DFT results

Task: estimate the r²SCAN result for Fe3N (space group C2221).
Answer: largest atomic magnetic moment 2.55 μ_B, μ_0M_s 0.00 T, absolute DOS spin polarization at EF 0.0 % and E(lowest non-FM order) − E(FM) -28 meV per magnetic atom
When Fe3N (P6322) is measured, the ordered moment is 2.2 μB (powder, for Fe, 4.2 K, time-of-flight neutron diffraction). When Fe3N (ε, P6322) is measured, the saturation magnetisation is 1.407 T (298 K).

Task: estimate the HSE result for Ba3LaTa3O12 (space group R3m).
Answer: calculated VBM–CBM gap 4.77 eV

Q: What does GGA-PBE give for Ta2Rh5Sn (space group P4/mmm)?
A: The volume per atom is 15.6 Å³/atom.

Q: What does HSE give for rhombohedral CaPtF6 (calcium hexafluoroplatinate) (space group R-3m, No. 166)?
A: The net magnetization is 0.00 μB/atom.